compound; space group; case; theory; remark; result; lab value
ThCu2Si2; I4/mmm; (112) surface; r²SCAN+rVV10; -; vacuum work function 4.40 eV; -
SiO2: α-quartz with 2 H added, structure e60bbc; -; -; our DFT code (PBEsol); -; energy relative to the initial configuration -0.89 eV; -
antiperovskite Li3OI; -; -; DFT-HSE06; -; theoretical lowest direct bandgap 5.35 eV; -
TiZrBa2O6; Fm-3m; -; r²SCAN+rVV10; -; "density 6.21 g cm⁻³; formation energy ΔEcp relative to the most competing phases -2 meV per atom; E_coh 6.82 eV per atom"; -
Cu2SiO3; Cmc21; -; DFT-HSE06; -; theoretical energy band gap 2.97 eV; -
ZnMgSe2; Pna21; -; DFT-HSE06; -; theoretical energy band gap 3.13 eV; -
Ga2Ir2Ba3; C2/m; -; DFT-r2SCAN; -; "density 7.60 g cm⁻³; E_coh 4.16 eV per atom; electronic density of states at the Fermi level N(EF) 0.66 per eV per atom"; -
Be-doped GaP (10^17.25 cm⁻³) grown at 850 °C with an anion share of 0.35; -; -; VASP (PBEsol); -; "common logarithm of the number of holes per cubic centimeter 17.22; log10 dopant solubility [cm^-3] 20.34; chemical-potential supersaturation -1.20 eV"; -
AuHf2; I4/mmm; -; DFT-r2SCAN; -; magnetic moment per atom 0.00 Bohr magnetons per atom; -
NaLaS2; P2/m; -; DFT-PBEsol; -; density 3.80 g cm⁻³; -
AuNi2Mg3La3(121) surface; Pnma; without spin polarization; DFT-r2SCAN; -; E_surf 0.96 J/m2; -
Sn2Ni21B6; Fm-3m; -; DFT-r2SCAN; -; magnetic moment per atom 0.05 Bohr magnetons per atom; -
RuY(211) surface; Pm-3m; -; DFT-PBE; -; E_surf 1.61 J/m2; -
HfP2; Pnma; -; DFT-r2SCAN; -; "density 8.11 g cm⁻³; E_coh 5.39 eV per atom; electronic density of states at the Fermi level N(EF) 0.11 per eV per atom"; density 8.165 g/cm³ (X-ray)
BeRh2Si; Fm-3m; -; DFT-r2SCAN; -; formation energy -0.85 eV per atom; -
NiThSbN; P4/nmm; V_N (q = 0); DFT-r2SCAN; -; ΔM_tot per vacancy 0.00 Bohr magnetons; -
ZnCdBaF6; Cmc21; ion: Mn2+; a hybrid's calculation of manganese's light (HSE06 ΔSCF on r²SCAN+U's structure, scaled to measurement); -; emission energy Eem of Mn²⁺ 2.05 eV; -
CN adsorbed on the Si-terminated 3C-SiC(111) surface; -; -; VASP (PBE); -; "reaction energy for surface grafting 0.430 eV per site; ionization potential (IP) 10.5 eV; electron affinity χ 9.19 eV"; -
ZnS2 (zinc disulfide); P-421m; -; DFT-r2SCAN; -; "density 3.35 g cm⁻³; formation energy ΔEcp relative to the most competing phases 150 meV per atom; E_coh 2.96 eV per atom"; -
CuTmSb2; P4/nmm; -; DFT-r2SCAN; -; "density 8.91 g cm⁻³; formation energy ΔEcp relative to the most competing phases 23 meV per atom; electronic density of states at the Fermi level N(EF) 0.29 per eV per atom"; -
GaN–AlN alloy (5% AlN) doped with Mg to 10^16.65 cm⁻³ and grown at 1050 °C at anion share 1; -; -; VASP (PBEsol); -; acceptor level above the valence band maximum 0.219 eV; -
RbGeBr3; Pna21; interstitial H; the study of a defect (r²SCAN+rVV10, against HSE06's band edges, with one trapped carrier's self-interaction removed); -; formation energy of the defect with the Fermi level at mid-gap, under growth conditions that favour it 1.28 eV; -
CsLiWO4; C2221; -; DFT-r2SCAN; -; "density 4.38 g cm⁻³; formation energy ΔEcp relative to the most competing phases -21 meV per atom; E_coh 5.49 eV per atom"; -
Ta2CuLiS4; R-3m; -; BEEF-vdW; -; volume per atom 17.0 A^3/atom; -
InBa2SbTe5; Cmc21; -; DFT-r2SCAN; -; electronic contribution to the dielectric constant from r2SCAN 9.87; -
SiS2O8; P-3; scheme: MBD, parts: layers; HSE06+MBD (on r²SCAN+D4's structures); -; HSE06+MBD exfoliation energy 9.4 meV Å⁻²; -
Si: silicon with 1 H added and 2 Si removed, in charge state −1, structure 82d5be; -; -; our DFT code (PBEsol); -; energy relative to the initial configuration -1.20 eV; -
AlTl2TeI3; P-1; -; DFT-HSE06; -; theoretical energy band gap 2.33 eV; -
Sn2Nb2Ta3Te2; Cm; -; DFT-PBE; -; formation energy -0.15 eV per atom; -
Be2PtNi(111) surface; Fm-3m; without spin polarization; DFT-PBE; -; vacuum work function 4.74 eV; -
Ni2Co2SmSb; Cmmm; -; DFT-r2SCAN; 4f moments left out; "maximum local moment m_max 1.92 Bohr magnetons; μ_0M_s 0.57 T; unsigned degree of spin polarisation at EF 44 %; energy gain of the FM state over the most stable alternative spin configuration 13 meV per magnetic atom"; -
Sb2O3(OH); P1; -; DFT-r2SCAN; -; volume per atom 13.8 A^3/atom; -